## Ca(SH)Br (space group P6_3mc, No. 186)
r2SCAN+rVV10 results
bulk modulus: 18 GPa

## Sr2InNbO6 (space group P2_1/c, No. 14)
r2SCAN results
bulk modulus: 159 GPa

## PdTi2Se4 (space group C2/m, No. 12)
r2SCAN+rVV10 results
bulk modulus: 80 GPa

## Bi3ScMo2O12 (space group C2/c, No. 15)
r2SCAN results
bulk modulus: 67 GPa

## cadmium pyroniobate (Cd2Nb2O7) (space group Fd-3m, No. 227)
r2SCAN results
bulk modulus: 165 GPa

## Hf4N (space group Pm-3m, No. 221)
r2SCAN results
bulk modulus: 153 GPa

## Ca8N5 (space group C2/m)
r2SCAN results
bulk modulus: 51 GPa

## BaPr2NiO5 (space group Immm, No. 71)
r2SCAN+U results
bulk modulus: 128 GPa

## Ca5Al2 (space group R-3m, No. 166)
r2SCAN results
bulk modulus: 29 GPa

## Ba3Sr4O7 (space group Immm, No. 71)
r2SCAN results
bulk modulus: 82 GPa

## α-quartz-type boron arsenate
r2SCAN results
bulk modulus: 87 GPa
experimental value: BAsO4 (I-4): bulk modulus 49 GPa (powder, high-pressure X-ray diffraction)

## Nb3C2 (space group R-3m, No. 166)
r2SCAN results
bulk modulus: 250 GPa